With DFT (PBE), we obtain for In6Al (space group C2/m) a density of states within about 0.2 eV of the Fermi energy of 0.456 states/eV per atom. Calculations on the (11-20) surface of Ga2AlP2Sb (space group P3m1) (4.1 Å film) with DFT (PBEsol) (remark: doubtful: it includes the strain energy of another functional's geometry) yield a surface energy per unit area of 0.56 J/m^2. Calculations on Al6As4SbP (space group Cm) with DFT (PBE) yield a ΔH$_{f}$ of -0.44 eV atom⁻¹. With optB88-vdW, we obtain for a two-dimensional crystal of InGaSeTe (space group Cm, #8) (1 layer) a valence band maximum below the vacuum level of 5.63 eV. Calculations on N substituting for O (site 2 of 3) in Ta2O5 (space group C2/m) (1 in 20) with DFT (PBEsol) yield a lattice parameter a of 8.597 angstrom, a b-axis lattice constant of 6.731 angstrom, a lattice parameter c of 5.800 angstrom, a doped-site bond distance d$_{avg}$, averaged over the 2 nearest neighbours of 1.957 angstrom and a per-atom volume change ΔV/V$_{0}$ of 0.844 %. With rev-vdW-DF2, we obtain for SnO (space group Pmn21) a mean atomic volume of 19.0 Å3/atom. In experiments on SnO (P4/nmm), the volume is 17.46 Å³/atom (diffraction). Calculations on an arsenic-for-oxygen substitution (site 3 of 3) in MgPb$_{2}$O$_{3}$ (space group P4mm, #99) (16.7% As) with rev-vdW-DF2 yield a doped-site bond distance d$_{avg}$, averaged over the 2 nearest neighbours of 2.888 angstrom and a per-atom volume change ΔV/V$_{0}$ of -1.049 %. Calculations on a thin (100)-oriented layer of SrCdGeTe$_{4}$ (about 13 Å thick (on the ordered crystal's own axes), with Se for the outermost Te) with DFT (PBEsol) yield a calculated lowest direct band-gap energy E$_{dir}$ of 0.689 eV. With r²SCAN+rVV10, we obtain for a neutral carbon vacancy in KMo$_{2}$AgC$_{2}$ (space group P$\bar{6}$m2, #187) (24-atom cell) a density of states within about 0.4 eV of the Fermi energy of 0.607 states/eV per atom. Calculations on neutral interstitial boron in rock-salt HfN (space group Fm$\bar{3}$m, #225) (54-atom cell) with optB88-vdW yield a density of states within about 0.4 eV of the Fermi energy of 0.261 states/eV per atom. Calculations on Pt2GeSi (space group P21/m) with LAK yield a density of states within about 0.4 eV of the Fermi energy of 0.265 states/eV per atom. Calculations on Sn$_{2}$Si$_{3}$C$_{4}$Ge (space group P3m1, #156) with DFT (PBE) yield a lattice parameter a of 3.441 angstrom and a lattice parameter c of 14.43 angstrom.